| Crystal | Symmetry | lab value | Method | Remark | Result |
|---|---|---|---|---|---|
| stishovite (SiO2) | P42/mnm | optical gap = 8.75 eV (single crystal, 290 K, optical absorption threshold) | r2SCAN+rVV10 | - | calculated direct band gap 6.56 eV |
| SrPbGaF7 | C2/m | - | DFT-r2SCAN | - | calculated direct band gap 6.15 eV |
| strontium hydroxide bromide | C2/m, #12 | - | DFT-HSE06 | - | calculated direct band gap 5.75 eV |
| HgCd<sub>2</sub>Cl<sub>6</sub> | R-3m, #166 | - | DFT-HSE06 | - | calculated direct band gap 3.83 eV |
| BiCuO2 | P21/m | - | DFT-HSE06 | - | calculated direct band gap 2.22 eV |
| potassium tantalum oxide | Pm-3m, #221 | smallest direct gap = 4.35 eV (single crystal, spectroscopic ellipsometry) | DFT-HSE06 | - | calculated direct band gap 4.23 eV |
| Dy<sub>2</sub>TeO<sub>6</sub> | P321, #150 | - | DFT-HSE06 | 4f levels left out | calculated direct band gap 5.28 eV |
| germanium(IV) sulfide | P4<sub>2</sub>/nmc, #137 | - | DFT-HSE06 | - | calculated direct band gap 2.44 eV |
| SrBiO<sub>2</sub>I | Cmmm, #65 | - | DFT-r2SCAN | - | calculated direct band gap 3.39 eV |
| KLiO2 | Cmme | - | DFT-HSE06 | - | calculated direct band gap 5.82 eV |
| Th<sub>3</sub>O<sub>4</sub>NF | Imm2, #44 | - | DFT-HSE06 | - | calculated direct band gap 4.92 eV; mass density 9.89 g/cm³; decomposition energy (negative if stable) 21 meV/atom |
| K<sub>2</sub>SiTe<sub>3</sub> | C2/m, #12 | - | DFT-HSE06 | - | calculated direct band gap 1.65 eV |
| KBr<sub>2</sub>F | P-6m2, #187 | - | DFT-r2SCAN | - | calculated direct band gap 2.10 eV |
| Na2PbCl6 | P21/c | - | r2SCAN+rVV10 | - | calculated direct band gap 2.10 eV |
| Ra<sub>2</sub>P<sub>2</sub>O<sub>7</sub> | Pnma, #62 | - | DFT-r2SCAN | - | calculated direct band gap 5.53 eV |
| HfNAt | Pmmn, #59 | - | DFT-HSE06 | - | calculated direct band gap 1.95 eV |
| Cs<sub>2</sub>SeS | Imm2, #44 | - | DFT-HSE06 | - | calculated direct band gap 2.73 eV |
| tetragonal thallium indium telluride | I4/mcm, #140 | - | DFT-HSE06 | - | calculated direct band gap 1.10 eV |
| NaTl<sub>2</sub>YF<sub>6</sub> | Fm-3m, #225 | - | DFT-HSE06 | - | calculated direct band gap 5.76 eV |
| ThZnPN | R-3m | - | DFT-HSE06 | - | calculated direct band gap 1.91 eV |
| ZnAc<sub>2</sub>O<sub>4</sub> | I4/mmm, #139 | - | DFT-HSE06 | - | calculated direct band gap 2.75 eV |
| Li<sub>4</sub>In<sub>2</sub>O<sub>5</sub> | Cmmm, #65 | - | DFT-HSE06 | - | calculated direct band gap 4.04 eV |
| BaHfN<sub>2</sub> | P4/nmm, #129 | smallest direct gap = 2.18 eV (298 K, diffuse reflectance) | DFT-r2SCAN | - | calculated direct band gap 1.69 eV |
| PdF4 | I41md | - | DFT-r2SCAN | - | calculated direct band gap 1.31 eV |